DFT-PBE run on InGaAlSb3 in P3m1 finished: mean atomic volume = 32.2 Å³ per atom
GFN1-xTB (tight binding) run on SiGe in Pm, -3% uniaxial strain along [001] (remark: without LO-TO splitting) finished: top zone-centre optical mode = 441 cm^-1 [expt.: Si0.5Ge0.5 (diamond-type random alloy, Fd-3m): highest zone-centre phonon = 490 cm⁻¹ (film, 300 K, Raman scattering)]
DFT-PBE run on ordered ZnS0.5Se0.5 in P3m1, (0001) in-plane biaxial strain of -1.5% finished: lattice parameter along the a axis = 3.889 Å, c-axis length = 6.540 Å, ρ = 4.687 g/cc, average nearest-neighbor distance = 2.378 Å, shortest Zn nearest-neighbour distance = 2.354 Å, longest Zn bond length in the first coordination shell = 2.483 Å
DFT (LDA) run on alpha-Al2O3, (0001) in-plane biaxial strain of -1.2% (remark: doubtful) finished: directionally averaged hole effective mass (harmonic mean) = 1.273 m₀
DFT (LDA) run on NiSbTe4 in P2/m, (010) in-plane biaxial strain of +1.6% finished: DOS near EF (about ±0.2 eV) = 0.590 states/eV per atom, energy relative to the unstrained structure = 3.942 meV per atom, mean in-plane stress σ∥ (positive = tensile) = 1.464 GPa
HSE06@PBE run on KNbS3 in R3m, +1.5% [0001] uniaxial strain, lateral dimensions fixed finished: calculated energy gap = 1.51 eV
PET-OMAD-S (machine-learned potential) run on Bi2TaNbO8 in Pm, -3% [100] uniaxial strain finished: mean atomic volume = 13.6 Å³ per atom
vdW-DF-cx run on InAl2As2Sb in P3m1 finished: formation energy from the elements = -0.28 eV/atom
DFT-PBEsol run on NbMo2ReS8 in P-6m2 (remark: doubtful) finished: largest local magnetic moment (spin contribution) = 0.306 μ_B
PBE+U run on Gd2LaRu8C6 in Fmmm finished: largest local magnetic moment (spin contribution) = 6.930 μ_B
DFT-PBE run on R8 Si in R-3, -0.5% [0001] uniaxial strain finished: lowest optical phonon frequency at Γ (imaginary shown as negative) = 129.9 cm^-1
DFT (r2SCAN) run on Mn3Co3Pt2 in P4mm, +2.4% uniaxial strain along [110], other dimensions held (remark: not the ground state) finished: net magnetic moment μ = 2.28 μ_B/atom
HSE06@PBE run on MgZnSn4O10 in Amm2 finished: calculated energy gap = 3.14 eV
MEAM (force field) run on Si2C3 in I-4m2, +3.6% shear strain between [110] and [001] finished: energy relative to the unstrained structure = 4.512 meV per atom, shear component of the stress tensor = 5.650 GPa
revPBE run on ordered Ge0.5Si0.5O2 in Cmmm, (100) in-plane biaxial strain of -1% finished: calculated Eg (direct) = 3.431 eV
PET-MAD-S 1.6 (machine-learned potential) run on Hg3CdS2Te2 in P4/mmm finished: mean atomic volume = 25.0 Å³ per atom